Simulation summary

compound, symmetry, system, lab value, functional, remark, result
tetragonal Na2Mg2SbBi, "P4mm, No. 99", -, -, PBEsol+D3(BJ), -, theoretical smallest direct gap 0.640 eV
cubic MgHf3C, "Pm-3m, No. 221", -, -, TM, -, average volume per atom 18.2 Å³ per atom
cubic Ba2AlTaO6 (barium aluminum tantalate), "Fm-3m, No. 225", -, -, HSE06, -, theoretical smallest direct gap 5.145 eV
tetragonal NiGe (nickel monogermanide), "P4/nmm, No. 129", "-4.5% (110) biaxial strain, out-of-plane dimension fixed", -, r2SCAN, -, nearest-neighbor distance averaged over all atoms 2.238 angstrom; smallest first-neighbour distance of nickel 2.238 angstrom; longest Ni bond length in the first coordination shell 2.717 angstrom
monoclinic CaAl2O4 (calcium monoaluminate), "P21/m, No. 11", [100] axis strained uniaxially by -2.4%, -, B1WC, -, theoretical smallest direct gap 6.634 eV
tetragonal Al6P3As2Sb, "P-4m2, No. 115", -, -, r2SCAN, without LO-TO splitting, highest-frequency Γ mode without LO–TO splitting 447 cm^-1
hexagonal LiBeP, "P-6m2, No. 187", -, -, MS2, -, DOS within ~0.2 eV of EF 0.172 states/eV per atom; Fermi velocity averaged over the Fermi surface 12.71 10⁵ m/s
tetragonal Cd2HgZnS4, "P-4m2, No. 115", -, -, r2SCAN, -, average volume per atom 24.0 Å³ per atom
tetragonal HfGeSe, "P4/nmm, No. 129", -, volume = 18.61 Å³/atom (diffraction), PBEsol, -, average volume per atom 18.3 Å³ per atom
trigonal Nb3VZn2C2, "P3m1, No. 156", -, -, optB88-vdW, -, theoretical band-gap energy 0.00 eV
monoclinic Ba3SrSn2Te6, "Cm, No. 8", -, -, HISS, -, theoretical band-gap energy 2.10 eV
orthorhombic V3Cu, "Cmmm, No. 65", at 10 GPa, -, MS-B86bl, -, DOS within ~0.2 eV of EF 0.863 states/eV per atom; Fermi velocity averaged over the Fermi surface 3.460 10⁵ m/s